Within PBEsol, NbCo4Mo [No. 12] (remark: without LO-TO splitting) is found to have an ω_max(Γ) of 299 cm-1. Within rev-vdW-DF2+U, C14H20CuF12N2O2 [No. 13] (at a pressure of 1.5 GPa) is found to have a net magnetization of 0.02 Bohr magnetons per atom. Ta2TiMoSi4 [No. 25] (-0.5% axial strain in the [010] direction) was studied in HISS, where its density of electronic states g(E) within roughly 0.2 eV on either side of the Fermi level equals 0.309 states/eV per atom, its strain energy equals 0.341 meV per atom and its uniaxial tensile stress (negative in compression) equals -1.094 GPa. Within r2SCAN+D3(BJ), C2Cl2FNS [No. 19] is found to have a volume of 19.7 Å³/atom. As measured, it has a volume of 20.56 Å³/atom (193 K, diffraction). KRuAlH6 [P312] was studied in r²SCAN, where its calculated Eg equals 2.36 eV. Within PBEsol, Au4Ga3Bi3 [No. 156] (+1% biaxial strain parallel to (0001)) is found to have a density of electronic states g(E) within roughly 0.2 eV on either side of the Fermi level of 0.384 states/eV per atom, a strain energy of 1.486 meV per atom and a mean biaxial stress (tension positive) of 0.920 GPa. delta′-niobium nitride (+1.12% shear deformation between [0001] and [1-100]) was studied in optB88-vdW, where its density of electronic states g(E) within roughly 0.2 eV on either side of the Fermi level equals 0.208 states/eV per atom, its avg. Fermi velocity vF equals 4.339 10⁵ m/s, its strain energy equals 0.832 meV per atom and its shear stress σs equals 2.217 GPa. B19 MoPt (-0.5% axial strain in the [100] direction) was studied in LDA, where its calculated Eg equals 0.00 eV. Within r²SCAN, Ga4AlBP6 [No. 156] is found to have an E_form of -0.42 eV/atom. Within SevenNet-l3i5 (machine-learned potential), Pt5Cu [No. 65] is found to have a Voigt–Reuss–Hill shear modulus of 62.11 GPa, an aggregate Young's modulus Y (VRH) of 170.4 GPa, a VRH Poisson's ratio of 0.372, an isotropic aggregate VP of 4.000 km/s, a transverse sound velocity vt of the polycrystalline aggregate of 1.808 km/s and a θD^el of 245.4 K. TaFeIrNi [Pmmm] was studied in LDA, where its E_form equals -0.42 eV/atom. MnPd4In5 [No. 123] was studied in PBEsol+DMFT, where its calculated Eg equals 0.00 eV. Mo7Pt [No. 123] was studied in EAM (force field), where its bulk modulus K equals 252 GPa. Sc4RuCu2Zn [No. 166] was studied in HSEsol, where its density of electronic states g(E) within roughly 0.2 eV on either side of the Fermi level equals 0.501 states/eV per atom. AuAlBrI3 [No. 1] was studied in LDA, where its hole effective mass mh* harmonically averaged over directions equals 0.552 m_0. Co3Ag2Cu2 [No. 12] was studied in HSE06 (remark: doubtful), where its E_form equals 0.05 eV/atom.